DFT results

| crystal | space group | case | theory | average volume per atom [Å^3/atom] | lab value |
|---|---|---|---|---|---|
| AuSeH | No. 2 | - | SCAN+rVV10 | 20.9 | - |
| Zr4Ti3VAs4 | No. 12 | - | PET-MAD-S 1.6 (machine-learned potential) | 17.5 | - |
| V3B4 | No. 71 | uniaxial [100] strain of +2% | r2SCAN | 8.5 | unstrained V3B4 (Immm): volume = 8.62 Å³/atom (295 K, diffraction) |
| HgPb3Se3Te | R3m | at 6 GPa | GFN1-xTB (tight binding) | 23.2 | - |
| Al2Ru | Pmmm | - | BEEF-vdW | 14.2 | - |
| Nb | No. 70 | - | optB88-vdW | 18.4 | Nb (Im-3m): volume = 18.56 Å³/atom (diffraction) |
| MnP-type NiSi | Pnma | -1% biaxial strain in the (100) plane | PET-OMAD-S (machine-learned potential) | 11.7 | unstrained NiSi (Pnma): volume = 12.10 Å³/atom (diffraction) |
| CsCaP | No. 129 | - | r2SCAN+D4 | 34.6 | - |
| ordered Sn0.5Si0.5O2 | No. 82 | uniaxial [100] strain of -1.2% | HSE06 | 18.3 | - |
| AlB2-type NbB2 | No. 191 | biaxially strained by +1.6% in the (10-10) plane | MS2 | 9.4 | - |
| InO | No. 71 | - | r2SCAN | 18.3 | - |
| AlBPSb | No. 156 | biaxially strained by +1% in the (0001) plane | PBEsol | 19.6 | - |
| ordered Ga0.25Al0.75N | No. 12 | biaxially strained by -0.5% in the (001) plane | PET-MAD-S 1.6 (machine-learned potential) | 8.5 | - |
| HfSH2 | R-3m | - | r2SCAN+D3(BJ) | 11.8 | - |
| rock-salt ZrC | Fm-3m | - | rev-vdW-DF2 | 12.9 | volume = 12.98 Å³/atom (298 K, diffraction) |
| NbMo3 | P4/mmm | - | PBEsol | 15.8 | - |